We ran SevenNet-l3i5 (machine-learned potential) on EuPd2PAs (space group P4mm) and found that its V/N is 18.7 Å3/atom.
We ran PET-OMat-S (machine-learned potential) on FeTe2Zr6 (space group P-62m) (under biaxial strain of -3% in the (0001) plane) and found that its V/N is 20.8 Å3/atom.
When Ge3O8Si (space group P2) (under biaxial strain of +1% in the (001) plane) is calculated with r2SCAN, the V/N is 8.9 Å3/atom.
We ran SevenNet-0+D3(BJ) (machine-learned potential) on Ca2BiNbO6 (space group Amm2) and found that its V/N is 21.3 Å3/atom.
When GaInNSb (space group Cm) is calculated with vdW-DF-cx, the V/N is 20.6 Å3/atom.
We ran PBE+D3(BJ) on MoNbS4 (space group P-6m2) (uniaxial strain ε = +1.5% along [11-20]) and found that its V/N is 18.1 Å3/atom.
When Se7TeW4 (space group P3m1) (under biaxial strain of -3.6% in the (0001) plane) is calculated with GFN1-xTB (tight binding), the V/N is 17.7 Å3/atom.
We ran PBEsol on AlN4Sc2Y (space group Pmm2) and found that its V/N is 11.4 Å3/atom.
When Bi4S3Te3 (space group R3m) is calculated with r²SCAN+rVV10, the V/N is 30.3 Å3/atom.
Experiment gives NbN (Fm-3m) a volume of 10.57 Å³/atom (diffraction). When NbN (space group P63mc) is calculated with r2SCAN, the V/N is 13.1 Å3/atom.
We ran LDA on BiSbS3 (space group C2) (remark: doubtful: it relaxed to a cell whose proportions differ from the given one's by over 8%) and found that its V/N is 23.4 Å3/atom.
We ran SevenNet-0 (machine-learned potential) on Y2Al3BN6 (space group Cm) and found that its V/N is 11.8 Å3/atom.
When As2Na2S6Sn (space group P-3) is calculated with PBEsol, the V/N is 22.3 Å3/atom.
When MgMn4O8 (space group R-3m) (without spin polarization) is calculated with PBEsol, the V/N is 9.9 Å3/atom.
We ran PBE on CaCdZn10 (space group P6/mmm) and found that its V/N is 17.7 Å3/atom.
When GeIr3NiSi3 (space group Pm) is calculated with optB88-vdW, the V/N is 14.7 Å3/atom.